Calculated properties

| Crystal | Space group | Case | Method | Remark | Calculated band gap [eV] | lab value |
|---|---|---|---|---|---|---|
| Mg2Be4S3Se3 | P3m1 | - | HISS+SOC | - | 4.1 | - |
| Li₃AgCl₄ | R3m | - | LAK | - | 3.3 | - |
| Sn₂S₂SeTe | P3m1 | uniaxial [1-100] strain of -0.5% | r2SCAN+D3(BJ) | - | 0.0 | - |
| BaLaCuS₂Se | Cmcm | - | HSE06 | - | 2.2 | - |
| Na3InP2 | Ibam | -3% biaxial strain in the (001) plane, other dimensions held | DSH | - | 2.0 | unstrained Na3InP2 (P21/c): band gap 1.37 eV (powder, UV-Vis reflectance) |
| AcScTeO6 | P312 | - | HSE12+SOC | - | 5.2 | - |
| CdGeN₂ | R-3m | - | HSE06 | doubtful | 0.3 | - |
| SnZn₄Se₅ | I-4m2 | - | PBEsol | - | 0.7 | - |
| Cs₂TaOBr₃Cl₂ | Fmm2 | - | r²SCAN | - | 2.4 | - |
| TiSi₂C₃ | I-4m2 | uniaxial [001] strain of +0.75% | r2SCAN0 | - | 2.5 | - |
| Na3BrI2 | I4/mmm | - | evGW0@PBEsol | - | 5.9 | - |
| MoSeTe | P3m1 | - | vdW-DF-cx | - | 0.0 | - |
| LaIrGe | P-6m2 | - | LDA | - | 0.0 | LaIrGe (tI12 (LaPtSi), I41md): band gap 0 eV (a metal, no gap) |
| K₂PdSe₂ | Cmc2₁ | with the lattice vectors of K₂PdS₂ | HSE06 | - | 2.1 | - |
| Be2SSe | P-4m2 | - | LDA | - | 2.4 | - |
| Ag₂CdSnSTe₃ | Cm | uniaxial [010] strain of -1% | HSE06 | - | 0.4 | - |
| CsHS | P21/m | -1% biaxial strain in the (010) plane | rSCAN | - | 3.6 | - |
| MoN₂ | P-6m2 | - | PBEsol+DMFT | - | 1.1 | - |
| TiPtRhZn | I-4m2 | - | HSE06 | - | 0.0 | - |
| BiRhCl₆ | C2 | with the lattice vectors of BiRhBr₆ | HSE06+D3(BJ) | - | 2.8 | - |
| LaYV₂O₈ | I-4 | biaxially strained by -3% in the (100) plane | PBEsol | - | 2.7 | - |
| MgZnO₂ | Pmmn | at 12 gigapascals | M11 | - | 11.3 | MgZnO2 (alloy, P63mc): band gap 4.5 eV (film) |
| NbPdAl | I4mm | with the lattice vectors of NbPdGa | HSE06 | - | 0.0 | - |
| Na₂InAlS₄ | I-4 | - | HSE06 | - | 3.8 | - |
| SrCaNI | P6₃mc | - | DD-PBE0 | - | 3.4 | - |
| HfS₂Br₂ | P-1 | - | HSE06+D3 | - | 2.6 | - |
| Cs₂KAc₃Te₆ | C2/m | - | HISS | - | 2.8 | - |
| LaYMo₂N₆ | Pm | uniaxial [001] strain of -1.2% | r²SCAN | - | 1.6 | - |
| AgGaSTe | I212121 | on the lattice of AgInSTe | HSE06 | - | 1.2 | - |
| Pd3Se2 | R32 | at 10 GPa | HSEsol | - | 0.0 | - |
| ZnAl₂Te₄ | P4/nbm | - | r²SCAN | - | 0.0 | - |
| Mg₂ZrN₂ | P-3m1 | - | HSE06 | - | 0.0 | - |